Simulation summary

Task: estimate the r2SCAN result for the (100) surface of In3PAs2 [Imm2] (6.4 Å film).
Answer: ⟨d$_{NN}$⟩ 2.576 angstrom, film thickness measured between the outermost atomic centers 4.810 angstrom and shortest interatomic distance d$_{min}$ 2.519 angstrom

Task: estimate the WC result for Cl at the Br position ($\mathrm{Cl_{Br}}$) (next to 1 Bi) in trigonal Cs$_{3}$Bi$_{2}$Br$_{9}$ [P-3m1] (site fraction 1/18) (remark: doubtful: the cells may differ in a second way, such as a distortion that only some of them made, so their differences needn't come from the stated change).
Answer: theoretical widest band gap in the vicinity of the Fermi level 2.559 eV and theoretical HOMO-LUMO energy gap ΔE$_{HL}$ 2.559 eV
In the lab, undoped Cs3Bi2Br9 (trigonal layered perovskite derivative, P-3m1) shows an optical gap of 2.5 eV (powder, UV-vis diffuse reflectance).

Task: estimate the HISS+SOC result for ζ-Fe2N-type W$_{2}$C.
Answer: N(E) within ~0.4 eV of E$_{F}$ 0.371 states/eV per atom

Q: What does r2SCAN give for a neutral Sc vacancy (site 1 of 2) in Sc3TiN4 [Cmmm] (32-atom cell)?
A: The N(E) within ~0.4 eV of E$_{F}$ is 0.109 states/eV per atom.

Q: What does PET-OMat-S (machine-learned potential) give for a neutral vacancy on the Fe sublattice ($\mathrm{V_{Fe}}$) in monoclinic YFe$_{4}$Ni$_{8}$ [C2/m] (26-site supercell, all Δμ = 0 relative to the elemental phases)?
A: The ΔE$_{f}$ is 1.28 eV.

Task: estimate the r2SCAN+D3(BJ) result for As at the Te position ($\mathrm{As_{Te}}$) (site 2 of 3) in triclinic Zr$_{2}$Ti$_{2}$Se$_{5}$Te$_{3}$ [P1] (site fraction 1/9).
Answer: N(E) within ~0.4 eV of E$_{F}$ 0.244 states/eV per atom

Q: What does PET-OMat-S (machine-learned potential) give for a (100) slab of tetragonal HfNi$_{2}$Si$_{2}$ [I4/mmm] (5.6 Å thin film)?
A: The surface energy γ is 2.08 J/m2.

Task: estimate the LDA result for a (11-20) slab of rhombohedral Fe$_{6}$Co [R-3] (10.5 Å thin film).
Answer: N(E) within ~0.2 eV of E$_{F}$ 1.074 states/eV per atom, spin polarization near the Fermi level -6.22 % and maximum spin magnetic moment on a single atom 2.812 μB

Q: What does SevenNet-0 (machine-learned potential) give for a neutral vacancy on the O sublattice ($\mathrm{V_{O}}$) (next to 2 In, 1 Mg and 1 Zn) in rhombohedral MgZnIn$_{4}$O$_{8}$ [R3m] (28-site supercell, all Δμ = 0 relative to the elemental phases)?
A: The ΔE$_{f}$ is 4.08 eV.

Task: estimate the PET-OMat-S (machine-learned potential) result for Ta at the Pb position ($\mathrm{Ta_{Pb}}$) (site 1 of 2) in orthorhombic Pb$_{3}$O$_{4}$ [Pbam] (site fraction 1/12).
Answer: substitution energy -6.55 eV

Task: estimate the HSE06 result for hexagonal La$_{2}$PtPdAs$_{2}$ [P-6m2].
Answer: theoretical E$_{g}$ 0.00 eV

Q: What does HSE06 give for orthorhombic MgIn$_{2}$Te$_{4}$ [Ama2]?
A: The electron band mass is 0.15 m_e.

Q: What does r2SCAN give for a (110) slab of tetragonal WRhPt [I4mm] (5.8 Å thin film)?
A: The ⟨d$_{NN}$⟩ is 2.615 angstrom, the film thickness measured between the outermost atomic centers is 3.946 angstrom and the shortest interatomic distance d$_{min}$ is 2.560 angstrom.

Q: What does HSE06 give for neutral antisite Cr on the Ag sublattice ($\mathrm{Cr_{Ag}}$) in rhombohedral Ag$_{2}$Cr$_{3}$TaS$_{8}$ [R-3m] (simulation box of 28 atoms)?
A: The theoretical HOMO-LUMO energy gap ΔE$_{HL}$ is 0.181 eV, the total magnetic moment per cell is 23 μB and the maximum spin magnetic moment on a single atom is 3.902 μB.

Task: estimate the PBEsol result for neutral N at an interstitial site ($\mathrm{N_{i}}$) in hexagonal Hf$_{3}$GaC$_{2}$ [P6$_{3}$/mmc] (36-site supercell, all Δμ = 0 relative to the elemental phases).
Answer: ΔE$_{f}$ -0.56 eV

Task: estimate the r2SCAN+D3(BJ)-ATM result for monoclinic ZrO$_{2}$.
Answer: mean atomic volume 11.7 Å^3/atom
In experiments on it, the volume is 11.73 Å³/atom (298 K, diffraction).